Simulation summary

CsCrS₂ (R3̄m) | PBE | max. atomic spin moment ms: 2.797 μ_B
CuCrS2 (R3m) | HSE06 | max. atomic spin moment ms: 3.115 μ_B; vs measured: ordered moment = 2.37 μB (for Cr, by neutron diffraction)
CrSiTe₃ (R3̄) | LDA | max. atomic spin moment ms: 3.562 μ_B; vs measured: ordered moment = 2.8 μB (rhombohedral van der Waals layered, single crystal, for Cr, 2 K, isothermal magnetization)
H₂NiO₂ (P3̄m1), under +0.75% of biaxial strain in the (0001) plane | rev-vdW-DF2 | max. atomic spin moment ms: 1.588 μ_B; vs measured: unstrained H2NiO2 (beta, brucite type, P-3m1): ordered moment = 2 μB (powder, for Ni, neutron diffraction)